Simulation summary

DFT (r2SCAN) predicts that CuNiPtHf (Pmmm) has an electron-phonon coupling constant λ of 0.400 and an electrons' mean free path at 300 K of 4.688 nm.
DFT (r2SCAN) gives SnAgMg (F$\bar{4}$3m) an electron-phonon coupling constant λ of 0.324 and an electrons' mean free path at 300 K of 16.15 nm.
DFT (r2SCAN) predicts that MoTa$_2$ZrB$_4$ (Pmm2) has an electron-phonon coupling constant λ of 0.272 and an electrons' mean free path at 300 K of 11.92 nm.
DFT (r2SCAN) gives CaIrPd (Imma) an electron-phonon coupling constant λ of 0.309 and an electrons' mean free path at 300 K of 9.716 nm.
DFT-PBEsol predicts that MoIr2 (Cmcm) has an electron-phonon coupling constant λ of 0.377 and an electrons' mean free path at 300 K of 8.036 nm.
DFT-PBEsol predicts that GaCu$_7$ (Fm$\bar{3}$m) (at the lattice parameters of Cu$_7$Si) has an electron-phonon coupling constant λ of 0.172 and an electrons' mean free path at 300 K of 25.27 nm.
DFT (r2SCAN) predicts that RhMg$_2$ (C2/c) has an electron-phonon coupling constant λ of 0.272 and an electrons' mean free path at 300 K of 11.14 nm.
DFT (r2SCAN) gives Ti2NbMoN2 (Imm2) (on the lattice of Ti2VMoN2) an electron-phonon coupling constant λ of 0.616 and an electrons' mean free path at 300 K of 2.609 nm.
DFT-PBEsol gives Pd$_2$Nb (Cmcm) (at the lattice parameters of NbNi$_2$) an electron-phonon coupling constant λ of 0.386 and an electrons' mean free path at 300 K of 6.263 nm.
DFT-PBEsol gives SnGe (C2/m) an electron-phonon coupling constant λ of 0.927 and an electrons' mean free path at 300 K of 6.686 nm.
DFT-PBEsol gives TaBaO$_3$ (Cmmm) (at the lattice parameters of SrTaO$_3$) an electron-phonon coupling constant λ of 0.207 and an electrons' mean free path at 300 K of 19.46 nm.
DFT (r2SCAN) gives MgTi3C (Pm-3m) an electron-phonon coupling constant λ of 0.295 and an electrons' mean free path at 300 K of 4.570 nm.
DFT (r2SCAN) gives AlB2-type TiB2 (P6/mmm) an electron-phonon coupling constant λ of 0.119 and an electrons' mean free path at 300 K of 37.13 nm.
DFT (r2SCAN) predicts that Pd2InMg (Fm-3m) has an electron-phonon coupling constant λ of 0.323 and an electrons' mean free path at 300 K of 16.62 nm.
DFT-PBEsol gives V2H (C2/m) an electron-phonon coupling constant λ of 0.600 and an electrons' mean free path at 300 K of 4.070 nm.
DFT-PBEsol predicts that TiNbGe$_2$ (P2/m) (at the lattice parameters of HfTiGe$_2$) has an electron-phonon coupling constant λ of 0.736 and an electrons' mean free path at 300 K of 3.278 nm.
DFT (r2SCAN) predicts that TiVZr$_2$Si$_4$ (Pm) has an electron-phonon coupling constant λ of 0.293 and an electrons' mean free path at 300 K of 5.608 nm.
DFT (r2SCAN) predicts that Al$_7$Cu (Fm$\bar{3}$m) (at the lattice parameters of AgAl$_7$) has an electron-phonon coupling constant λ of 0.503 and an electrons' mean free path at 300 K of 11.49 nm.
DFT (r2SCAN) gives MoTa$_2$Ti (F$\bar{4}$3m) (at the lattice parameters of TiV$_2$Mo) an electron-phonon coupling constant λ of 1.028 and an electrons' mean free path at 300 K of 3.224 nm.
DFT (r2SCAN) gives ZrAgPdAl (F-43m) an electron-phonon coupling constant λ of 0.632 and an electrons' mean free path at 300 K of 3.900 nm.
DFT-PBEsol predicts that Ni$_3$MgB (Pm$\bar{3}$m) has an electron-phonon coupling constant λ of 0.691 and an electrons' mean free path at 300 K of 2.790 nm.
DFT (r2SCAN) predicts that Pd$_2$Ca$_2$Si (Immm) has an electron-phonon coupling constant λ of 0.393 and an electrons' mean free path at 300 K of 8.516 nm.
DFT (r2SCAN) gives Al$_4$NiRhRu$_2$ (Pmm2) ([100] axis strained uniaxially by -1%) an electron-phonon coupling constant λ of 0.098 and an electrons' mean free path at 300 K of 36.56 nm.
DFT (r2SCAN) gives GaZr$_6$Si (Pm$\bar{3}$) (at the lattice parameters of Nb$_6$GaSi) an electron-phonon coupling constant λ of 1.123 and an electrons' mean free path at 300 K of 1.542 nm.
DFT (r2SCAN) gives GaMgIr$_2$ (Fm$\bar{3}$m) an electron-phonon coupling constant λ of 0.124 and an electrons' mean free path at 300 K of 39.64 nm.
Experimentally, SnPd2Sc (Fm-3m) has an electron–phonon coupling constant of 0.52 (polycrystal, by McMillan's formula, inverted McMillan formula from Tc and the Debye temperature). DFT-PBEsol gives full-Heusler SnPd$_2$Sc an electron-phonon coupling constant λ of 0.754 and an electrons' mean free path at 300 K of 3.381 nm.
DFT (r2SCAN) predicts that Ta2NbHfN4 (Pmm2) has an electron-phonon coupling constant λ of 0.343 and an electrons' mean free path at 300 K of 5.291 nm.
DFT-PBEsol gives molybdenum diphosphide (Cmc2$_1$) (sheared by +6.75% between the [001] and [010] axes) (remark: doubtful) an electron-phonon coupling constant λ of 0.181 and an electrons' mean free path at 300 K of 15.20 nm.
DFT-PBEsol predicts that GaAuLi$_2$ (F$\bar{4}$3m) has an electron-phonon coupling constant λ of 0.446 and an electrons' mean free path at 300 K of 10.91 nm.
DFT-PBEsol predicts that La$_2$Mg (C2/c) has an electron-phonon coupling constant λ of 1.077 and an electrons' mean free path at 300 K of 1.536 nm.
DFT-PBEsol gives Zr3NbC4 (Cmmm) an electron-phonon coupling constant λ of 0.428 and an electrons' mean free path at 300 K of 8.158 nm.
DFT-PBEsol gives C54-titanium disilicide ((010) plane strained biaxially by +2%, remaining dimensions unchanged) an electron-phonon coupling constant λ of 0.290 and an electrons' mean free path at 300 K of 10.92 nm.